Simulation summary

Sr3Al2P4 in C2/c | DFT-r2SCAN | B0: 56 GPa
1T-VS2 in P-3m1 | PBEsol+DMFT at 600 K with a fixed double counting, paramagnetic | DMFT gap in the paramagnetic phase: 0.0 eV | DMFT mass enhancement: 1.46 | DMFT electronic specific heat coefficient per formula unit: 10.5 mJ/(mol K²) | largest instantaneous local magnetic moment along one axis from DMFT: 1.84 μB | largest PM-state long-lived site magnetic moment along one axis calculated with DMFT: 0.46 μB
triclinic Au3HSe2O8 in P-1 | DFT-r2SCAN | ρ: 6.70 g/cm3 | energy above the convex hull of competing phases: 137 meV per atom | cohesive energy of the solid: 3.24 eV per atom
cubic Li3MnO4 in P-43m | r2SCAN+U | ρ: 2.83 g/cm3 | energy above the convex hull of competing phases: 91 meV per atom
trigonal RhZrTe4 in P-3m1 | r2SCAN+rVV10 | E_f: -0.72 eV per atom
hexagonal CoPb in P6/mmm | DFT-r2SCAN | ρ: 11.48 g/cm3 | energy above the convex hull of competing phases: 378 meV per atom | cohesive energy of the solid: 3.39 eV per atom | density of states at the Fermi level: 0.58 per eV per atom
LiYVO4 in P-421m, double counting: following, kelvin: 600 | r2SCAN+DMFT at 600 K | DMFT magnetic-ion character of the band-edge states (lesser of the two edge values, 0 if there is no gap or a broad band defines it): 83 %
NiIn2O5 in Cmcm | r2SCAN+U | magnetization M: 0.00 μ_B/atom
monoclinic Ru3Ge in P2_1/m | DFT-r2SCAN | magnetization M: 0.00 μ_B/atom
rock-salt BaS in Fm-3m | AFQMC on cohesion (with the RPA's size correction) | atomisation energy per atom calculated with AFQMC: 4.90 eV per atom | correlation fraction of the cohesive energy (E_coh^corr/E_coh): 28 %; vs measured: cohesive energy 218 kcal/mol
triclinic TcAs4 in P-1 | DFT-HSE06 | E_f: -0.25 eV per atom
monoclinic Cu2GaGe in P2_1/m, nonmagnetic calculation | DFT-r2SCAN | V/N: 15.5 Å3/atom
PtIn2Te5 in P-3m1 | r2SCAN+rVV10 | ρ: 7.80 g/cm3 | energy above the convex hull of competing phases: 40 meV per atom | cohesive energy of the solid: 3.37 eV per atom | density of states at the Fermi level: 0.22 per eV per atom
monoclinic Y2Mn2Te5 in C2/m | r2SCAN+rVV10 | V/N: 32.9 Å3/atom
hexagonal MgAl2TiO6 in P6_3mc | DFT-r2SCAN | magnetization M: 0.00 μ_B/atom
orthorhombic Zr5B4 in Immm | DFT-r2SCAN (remark: the magnetic order is undecided) | maximum local magnetic moment: 0.15 μB | μ0M: 0.06 T | abs((N_↑ − N_↓)/(N_↑ + N_↓)) at EF: 16 %
tetragonal MnIn in P4/mmm | DFT-r2SCAN | E_f: -0.03 eV per atom
orthorhombic V3ZnN in Cmcm, double counting: fixed, bands: pbesol, kelvin: 600 | PBEsol+DMFT at 600 K with a fixed double counting, paramagnetic | DMFT gap in the paramagnetic phase: 0.0 eV | DMFT mass enhancement: 1.30 | DMFT electronic specific heat coefficient per formula unit: 10.6 mJ/(mol K²) | largest PM-state long-lived site magnetic moment along one axis calculated with DMFT: 0.23 μB | largest instantaneous local magnetic moment along one axis from DMFT: 1.92 μB
rhombohedral La5Ti4OsO18 in R3 | r2SCAN+U | V/N: 12.6 Å3/atom
Sc2Ni3Si in P63/mmc | DFT-r2SCAN | V/N: 13.6 Å3/atom
tetragonal ZrNbFe2Co2AlSn in P-4m2, (111) facet | r2SCAN+rVV10 | specific surface energy: 2.43 J/m2
trigonal SrIn2Ge6As2 in P-3m1, (10-14) facet | DFT-r2SCAN | specific surface energy: 0.84 J/m2
trigonal K2LiSb3O9 in P-3 | DFT-r2SCAN | E_f: -1.78 eV per atom
cubic Cs2O in Fm-3m | DFT-HSE06 | calculated smallest valence-to-conduction band separation at the same k-point: 2.96 eV; vs measured: Cs2O (R-3m): smallest direct gap 2.2 eV (powder, 4.2 K, optical absorption)
monoclinic K3MnO3 in P2_1/c | DFT-r2SCAN | V/N: 17.9 Å3/atom; vs measured: volume 18.13 Å³/atom (diffraction)
orthorhombic MgNiRuO4 in Imma | r2SCAN+U | modulus of rigidity (G): 57 GPa | E: 154 GPa
tetragonal ScOsO4 in I4_1md | DFT-r2SCAN | modulus of rigidity (G): 87 GPa | E: 230 GPa
tetragonal SrMg2H6 in P4/mmm | DFT-HSE06 | calculated smallest valence-to-conduction band separation at the same k-point: 3.78 eV
tetragonal V3Co2Pd2Cu in P4/mmm, double counting: fixed, bands: pbesol, kelvin: 600 | PBEsol+DMFT at 600 K with a fixed double counting | DMFT magnetic-ion character of the band-edge states (lesser of the two edge values, 0 if there is no gap or a broad band defines it): 0.00 %
rhombohedral MnOs2B in R3m | DFT-r2SCAN | ρ: 15.32 g/cm3 | energy above the convex hull of competing phases: 143 meV per atom | cohesive energy of the solid: 6.51 eV per atom | density of states at the Fermi level: 0.48 per eV per atom
rhombohedral Zr8CoPd8Pb7Bi in R3m | DFT-r2SCAN (remark: the magnetic order is undecided) | maximum local magnetic moment: 1.83 μB | μ0M: 0.04 T | abs((N_↑ − N_↓)/(N_↑ + N_↓)) at EF: 7 % | energy advantage of parallel spin alignment over the best alternative arrangement: -1 meV per magnetic atom
orthorhombic NaCaSb in Pnma | DFT-HSE06 | calculated smallest valence-to-conduction band separation at the same k-point: 1.78 eV